First-principles data

crystal & symmetry & functional & remark & result & lab value \\
\hline
CsTa3O6(SeO3)2 & P-3m1 & LAK & - & volume 16 Å³/atom & volume = 15.47 Å³/atom (293 K, diffraction) \\
MgAgAs-type ErPdSb & - & AM05 & - & isotropic shear modulus 51.1 GPa; isotropic Young's modulus 132 GPa; isotropic Poisson's ratio 0.287; elastic constant C11 164 GPa; elastic constant C12 72.2 GPa; elastic constant C13 72.2 GPa & Young's modulus = 123 GPa (half-Heusler, polycrystal, spark plasma sintered, PEM) \\
Bi12SiO20 & I23 & DFT (LDA) & - & computed band gap 2.4 eV & band gap = 3.25 eV (298 K) \\
Ni3S4 & Fd-3m & rev-vdW-DF2 & - & volume 15 Å³/atom & volume = 15.10 Å³/atom (diffraction) \\
kesterite-type Cu₂ZnGeS₄ & - & r²SCAN+rVV10 & - & formation energy -0.6 eV/atom & - \\
C15 CeAl₂ & - & DFT-PBE & - & magnetic moment 0.3 μB/atom & - \\
Li₂EuGeS₄ & I-42m & revPBE & - & volume 22 Å³/atom & - \\
wakefieldite-(Nd) (NdVO₄) & - & r²SCAN+D4 & without LO-TO splitting & highest zone-center phonon 903 cm-1 & highest zone-centre phonon = 871 cm⁻¹ (Raman) \\
Co₂TiGa & Fm-3m & MS2 & in its own antiferromagnetic order & magnetic moment 0.0 μB/atom & saturation moment per atom = 0.188 μB (at 4.2 or 5 K) \\
Sc₂Co & I4/mcm & rVV10 & - & lattice constant a 6.298 Å; lattice constant c 5.633 Å & a = 6.377, c = 5.618 Å (X-ray diffraction) \\
ZnCo₂O₄ & Fd-3m & DFT (r2SCAN) & without LO-TO splitting & highest zone-center phonon 725 cm-1 & ZnCo2O4 (spinel, Fd-3m): highest zone-centre phonon = 686.31 cm⁻¹ (A1g, highest Raman mode, cation-disordered electrodeposited film, Raman spectroscopy) \\
BaGd₂ZnO₅ & Pnma & hybrid DFT (HSE06) & - & computed least direct gap 4.60 eV & - \\